[DFT (r2SCAN)] orthorhombic TeSeO4 (space group C2221): mean atomic volume = 14.5 A^3/atom [experiment: TeSeO4 (P1): volume = 15.14 Å³/atom (diffraction)]
[DFT (r2SCAN)] tetragonal CaCdGa3 (space group I-4m2): mass per unit volume = 5.746 g/cm³, mean NN distance = 2.705 angstrom, a-axis length = 4.319 angstrom, lattice parameter c = 11.21 angstrom, average nearest-neighbor distance at the 4-coordinate Cd site = 2.676 angstrom
[DFT (r2SCAN)] tetragonal Ti4AuCu (space group P4/mmm): mass per unit volume = 7.776 g/cm³, mean NN distance = 2.756 angstrom, a-axis length = 2.964 angstrom, lattice parameter c = 10.98 angstrom, average nearest-neighbor distance at the 8-coordinate Au site = 2.856 angstrom
[HISS] monoclinic Mg4CdZnS6 (space group P2/m): theoretical bandgap energy = 3.01 eV
[DFT (PBEsol)] hcp Co (space group P63/mmc): net magnetization = 1.57 μB/atom [experiment: saturation moment per atom = 1.72 μB (from saturation magnetisation)]
[PET-MAD-S 1.6 (machine-learned potential)] hexagonal MgZrAu2 (space group P63/mmc): minimum optical phonon frequency ω_min at the Γ point (imaginary modes negative) = 46.94 cm^-1
[DFT (r2SCAN)] orthorhombic LaIn (space group Cmcm): a-axis length = 4.862 angstrom, cell length b = 11.96 angstrom, lattice parameter c = 4.584 angstrom, mass per unit volume = 6.321 g/cm³, mean NN distance = 3.181 angstrom
[EAM (force field)] rhombohedral AgAl4 (space group R-3m): mean atomic volume = 16.6 A^3/atom
[DFT (r2SCAN)] rhombohedral RbGaC2O6 (space group R-3): mass per unit volume = 3.601 g/cm³, mean NN distance = 1.510 angstrom, a-axis length = 4.761 angstrom, lattice parameter c = 19.39 angstrom, average nearest-neighbor distance at the 6-coordinate Ga site = 1.972 angstrom
[PET-OMat-S (machine-learned potential)] monoclinic ordered LaP0.25As0.25Sb0.5 (space group P2/m), -1% strain applied along the [001] axis (remark: without LO-TO splitting): highest-frequency Γ mode without LO–TO splitting = 201 cm^-1
[TM] monoclinic ScTaO4 (space group C2/c): theoretical bandgap energy = 3.80 eV
[r²SCAN+D3(BJ)] monoclinic ordered LaHf0.5Zr0.5NO2 (space group C2): static dielectric constant = 43.4
[DFT (r2SCAN)] monoclinic WAs2 (space group C2/m), ε = +3% along [010], all other strain components zero: minimum optical phonon frequency ω_min at the Γ point (imaginary modes negative) = 117.6 cm^-1
[DFT (PBEsol)] tetragonal HfNi4 (space group I4/m), in the TaNi4 lattice: theoretical bandgap energy = 0.00 eV
[LC-ωPBE] monoclinic ordered Sr0.5Ca0.5GeTe0.5S1.5 (space group Pm): theoretical bandgap energy = 5.70 eV
[DFT (PBEsol)] tetragonal ZrIr2Ga (space group I4/mmm): intrinsic resistivity at 300 K = 10.1 μΩ-cm
[DFT (PBEsol)] tetragonal LiO (space group P42/mnm) (remark: without LO-TO splitting): highest-frequency Γ mode without LO–TO splitting = 880 cm^-1 [experiment: LiO (P63/mmc): highest zone-centre phonon = 790 cm⁻¹ (powder, Raman)]
[PBEsol+DMFT] Ba2LaRuO6 (space group R-3), +1.5% biaxial strain in the (0001) plane (remark: not the ground state): largest paramagnetic-state d-shell local moment at long times = 2.394 μ_B, largest instantaneous d-shell magnetic moment = 2.705 μ_B
[DFT (r2SCAN)] t-ZrO2, (100) biaxial strain, ε = +2%: lattice parameter c = 5.330 angstrom, mass per unit volume = 5.885 g/cm³, mean NN distance = 2.068 angstrom, shortest Zr–X distance (X in the first shell) = 2.056 angstrom, d_max from Zr to its first coordination shell = 2.090 angstrom, lattice strain perpendicular to the (100) planes = -1.495 % [experiment: unstrained ZrO2 (P42/nmc): a = 3.596, c = 5.177 Å (diffraction); unstrained ZrO2 (tetragonal, P42/nmc): density = 6.1 g/cm³ (high-temperature form)]
[DFT (LDA)] orthorhombic Al2Ga2N2AsSb (space group Pmm2): ΔEf = -0.43 eV/atom
[hybrid DFT (HSE06)] hexagonal Ta2Nb3C2N3 (space group P-6m2), in the Ta2Mo3C2N3 lattice: electronic density of states near the Fermi level (within about 0.2 eV) = 0.296 states/eV per atom
[TM] monoclinic ReWCr10 (space group C2/m) (remark: doubtful: it includes the strain energy of another functional's geometry): ΔEf = 0.16 eV/atom
[DFT (PBEsol)] tetragonal Al2AsBi (space group I-42d): minimum optical phonon frequency ω_min at the Γ point (imaginary modes negative) = 52.48 cm^-1
[DFT (r2SCAN)] ferroelectric orthorhombic HfO2, (100) biaxial strain, ε = +1% (remark: without LO-TO splitting): highest-frequency Γ mode without LO–TO splitting = 729 cm^-1 [experiment: unstrained HfO2 (P21/c): highest zone-centre phonon = 773 cm⁻¹ (Raman scattering)]
[hybrid DFT (HSE06)] MgCd4SeTe4 (space group Imm2): ΔEf = -0.73 eV/atom
[SevenNet-0 (machine-learned potential)] Hf2SnAs3 (space group P-4m2): stiffness matrix element C44 = 5.74 GPa, Poisson's ratio (Voigt–Reuss–Hill average) = 0.415, vL (polycrystal) = 3.798 km s⁻¹, transverse acoustic velocity vT in polycrystalline form = 1.448 km s⁻¹, elastic-constant Debye temperature TD = 179.4 K
[DFT (PBEsol)] HfZrN2Se (space group C2/m): static dielectric constant = 24.9
[DFT (r2SCAN)] cubic ordered Sn0.5Ge0.5 (space group F-43m), at 1.5 GPa: electronic density of states near the Fermi level (within about 0.2 eV) = 0.010 states/eV per atom
[PET-OMat-S+D3(BJ) (machine-learned potential)] rhombohedral TiSeHI (space group R3m): stiffness matrix element C44 = 15.76 GPa, Poisson's ratio (Voigt–Reuss–Hill average) = 0.254
[DFT (r2SCAN)] Ni2SiO4 spinel, (111) biaxial strain, ε = +1.5%: mean atomic volume = 9.4 A^3/atom [experiment: unstrained Ni2SiO4 (Fd-3m): volume = 9.30 Å³/atom (296 K, diffraction)]
[rVV10] trigonal ScGeTe3 (space group P-31m), in the ScSiTe3 lattice: minimum optical phonon frequency ω_min at the Γ point (imaginary modes negative) = 54.80 cm^-1
[WC] orthorhombic TiW2Co (space group Imm2): net magnetization = 0.32 μB/atom